Simulation summary

## CsAgO (I4/mmm)
PBEsol results
length of lattice vector a: 10.13 Å
lattice constant c: 6.146 Å
ρ_calc: 5.407 g/cm^3
average nearest-neighbor distance ⟨d_NN⟩: 2.338 Å
experiment: a = 10.243, c = 6.168 Å; CsAgO (KAgO type, I-4): density = 5.26 g/cm³ (X-ray density)

## CdCu3O4 (Pm), at 5 GPa
r2SCAN+SOC results
DOS at E_F: 0.525 states/eV per atom

## NaTiNBr (R3m), +3% biaxial strain in the (0001) plane, other dimensions held
SCAN results
Fermi velocity averaged over the Fermi surface: 2.479 10⁵ m/s
largest local spin magnetic moment μ_spin: 0.854 μB

## Ga6P4AsSb (Cm)
SevenNet-0 (machine-learned potential) results
bulk modulus B_0: 67 GPa